{"compound": "famatinite-type Cu3SbSe4", "method": "r2SCANh", "volume [Å³ per atom]": 22.5, "lab value": "volume = 22.59 Å³/atom (diffraction)"}
{"compound": "LaCu2", "space_group": "P6/mmm", "method": "rev-vdW-DF2", "volume [Å³ per atom]": 20.5, "lab value": "volume = 20.76 Å³/atom (diffraction)"}
{"compound": "K2CuGa3Se6", "space_group": "C2/c", "method": "BEEF-vdW", "formation energy [eV per atom]": -0.82}
{"compound": "palladium iodate", "space_group": "Pbca", "method": "BEEF-vdW", "volume [Å³ per atom]": 17.7, "lab value": "volume = 14.76 Å³/atom (293 K, diffraction)"}
{"compound": "hexagonal cadmium sulphide", "method": "RPBE", "remark": "the highest polar mode's", "TO phonon at Γ [cm⁻¹]": 205, "lab value": "zone-centre TO phonon = 239 cm⁻¹ (wurtzite, E1)"}
{"compound": "Heusler Ni2MnSn", "space_group": "Fm-3m", "method": "BEEF-vdW", "lattice constant a [Å]": 6.102, "lab value": "a = 6.048 Å (L2_1 (Heusler))"}
{"compound": "defect chalcopyrite zinc thiogallate", "method": "hybrid DFT (HSE06)", "lattice constant a [Å]": 5.348, "lattice constant c [Å]": 10.415, "lab value": "a = 5.274, c = 10.44 Å (defect chalcopyrite, 298 K, structure assignment uncertain)"}
{"compound": "stibnite Sb2S3", "space_group": "Pnma", "method": "DFT (PBE)", "theoretical band gap [eV]": 1.30, "lab value": "band gap = 1.7 eV (0 K)"}